Computed values

Task: estimate the B3LYP result for Pb4SSe3 [R-3m].
Answer: theoretical smallest direct gap 1.126 eV

Task: estimate the HSE06 result for MgNiP [P6_3/mmc] (remark: doubtful: it includes the strain energy of another functional's geometry).
Answer: formation energy -0.58 eV/atom

Q: What does PET-OMAD-S (machine-learned potential) give for ZrRhNiCu [Pmmm] (+3% uniaxial strain along [001]) (remark: without LO-TO splitting)?
A: The highest zone-center phonon frequency is 225 cm-1.

Task: estimate the LDA+U result for Cu2InAlO4 [C2/m].
Answer: theoretical smallest direct gap 1.464 eV

Task: estimate the HSE06 result for InGaPSb [Pm].
Answer: lattice constant a 6.019 Å, lattice constant b 4.240 Å, lattice constant c 8.505 Å, density 5.160 g/cm³, mean distance to the nearest neighbour 2.518 Å and β of the conventional cell 90.05 °

Task: estimate the HSE06 result for HgCd3O4 [Pmmm] (lattice fixed to that of MnCd3O4).
Answer: theoretical band gap 0.00 eV

Task: estimate the PET-OMAD-S (machine-learned potential) result for InAlO3 [R3m] (uniaxial strain ∥ [11-20]: +1%).
Answer: energy relative to the unstrained cell 0.652 meV/atom and uniaxial stress, positive in tension 1.938 GPa

Q: What does r2SCAN give for BaCa2SeO6 [R-3] ((0001) plane strained biaxially by -1%)?
A: The strain normal to the (0001) plane is 0.613 %.

Task: estimate the HSE06 result for Na2BaSiTe4 [I-42m].
Answer: theoretical smallest direct gap 1.786 eV

Experiment gives unstrained As2Te3 (C2/m) a volume of 28.25 Å³/atom (diffraction).
Q: What does HSE06+D3(BJ) give for β-As2Te3 (uniaxial strain ∥ [0001]: -3%)?
A: The volume is 25.6 Å³/atom.

Q: What does PBEsol give for PbSn [Pmna] (remark: without LO-TO splitting)?
A: The highest zone-center phonon frequency is 175 cm-1.

Q: What does HSE06 give for Ti3As4 [I-43d]?
A: The density of states within about 0.4 eV of the Fermi level is 0.297 states/eV per atom.

Q: What does PBEsol give for K2RbErI6 [R3]?
A: The formation energy is -1.59 eV/atom.

Q: What does PBEsol give for Ruddlesden-Popper Ba2SnO4 [I4/mmm] (-1% uniaxial strain along [110]) (remark: without LO-TO splitting)?
A: The highest zone-center phonon frequency is 618 cm-1.

In experiments on unstrained IrAl (Pm-3m), the density is 13.709 g/cm³ (X-ray).
Task: estimate the r2SCAN result for CsCl-type IrAl (uniaxial strain ∥ [001]: -0.75%).
Answer: density 13.62 g/cm³, mean distance to the nearest neighbour 2.590 Å, shortest distance from Ir to its first shell of neighbours 2.590 Å, longest distance from Ir to its first shell of neighbours 2.590 Å and mean transverse strain 0.229 %

Q: What does r2SCAN+SOC give for Zr5In [Cmmm] (remark: doubtful: the average over energy may be far from the value at the Fermi level itself, and can even change the other way)?
A: The density of states within about 0.2 eV of the Fermi level is 1.105 states/eV per atom.

Q: What does HSE12s give for ScTaGa [P4/nmm] (remark: doubtful)?
A: The density of states within about 0.2 eV of the Fermi level is 0.312 states/eV per atom.

Q: What does LDA give for La2LuY3Bi6 [C2/m]?
A: The density of states within about 0.4 eV of the Fermi level is 0.183 states/eV per atom.

Task: estimate the HSE06 result for CaYB4 [P6/mmm].
Answer: elastic constant C33 318.9 GPa, elastic constant C44 120.5 GPa, Poisson's ratio (Hill average) 0.148, longitudinal speed of sound in a polycrystal 9.058 km/s, transverse speed of sound in a polycrystal 5.820 km/s and elastic Debye temperature 827.8 K

Q: What does PET-OMAD-S (machine-learned potential) give for La2Ge2Se [R-3m] (pressurized to 4 GPa)?
A: The lowest optical phonon at the zone centre (negative if imaginary) is 94.78 cm⁻¹.

Task: estimate the HSE06 result for Ag4LaY [F-43m].
Answer: volume 22.9 Å³/atom

Q: What does r2SCAN+D3(BJ) give for Mg2H2O3 [P-3m1] (uniaxial strain ∥ [11-20]: -1%)?
A: The theoretical band gap is 4.88 eV.

Q: What does r2SCAN give for BaCuZn3 [I4mm] (on the lattice of BaPtZn3)?
A: The density of states within about 0.2 eV of the Fermi level is 0.586 states/eV per atom, the Drude plasma energy (mean over directions) is 4.759 eV, the Drude plasma energy (in the basal plane) is 5.107 eV, the Drude plasma energy (along c) is 3.972 eV, the resistivity times mean free path, ρλ (mean over directions) is 13.81 10⁻¹⁶ Ω m² and the resistivity times mean free path, ρλ (in the basal plane) is 11.92 10⁻¹⁶ Ω m².

Q: What does HSE06 give for Ca2SnGeSe4 [P2/m]?
A: The transverse speed of sound in a polycrystal is 2.659 km/s and the elastic Debye temperature is 296.7 K.

Task: estimate the PBEsol result for Zn2Al3 [R-3m].
Answer: volume 15.5 Å³/atom

Q: What does PBEsol give for Ag2Ga2SeSTe2 [P1]?
A: The lowest optical phonon at the zone centre (negative if imaginary) is 27.31 cm⁻¹.

Q: What does HSE06 give for In3AlAs4 [Pmm2]?
A: The density is 5.170 g/cm³, the mean distance to the nearest neighbour is 2.551 Å, the lattice constant a is 4.240 Å, the lattice constant b is 8.487 Å, the lattice constant c is 5.990 Å and the mean distance from As to its 4 nearest neighbours is 2.598 Å.

Q: What does HSE06 give for InBiV2O8 [I-4m2]?
A: The mean electron effective mass is 2.53 m_e.

Q: What does LDA give for CaPd2P2 [P4/mmm]?
A: The volume is 16.1 Å³/atom.

Task: estimate the PBEsol result for NbPd6Ga [P4/mmm].
Answer: lowest optical phonon at the zone centre (negative if imaginary) 103.1 cm⁻¹, resistivity from phonons at 300 K (in the basal plane) 25.68 μΩ cm, resistivity from phonons at 300 K (along c) 26.79 μΩ cm, electron-phonon coupling constant λ 0.124 and electrons' mean free path at 300 K 19.33 nm

Q: What does r2SCAN+SOC give for Pt5Au [P4/mmm] ((001) plane strained biaxially by +1.2%)?
A: The density of states within about 0.2 eV of the Fermi level is 1.229 states/eV per atom, the energy relative to the unstrained cell is 2.568 meV/atom and the mean in-plane stress, positive in tension is 2.059 GPa.

Task: estimate the PET-OMAD-S (machine-learned potential) result for CuGaC4P4 [P-43m].
Answer: elastic constant C11 34.75 GPa, elastic constant C12 31.31 GPa, elastic constant C44 -0.77 GPa and highest zone-centre vibration of the computed cell 1413 cm⁻¹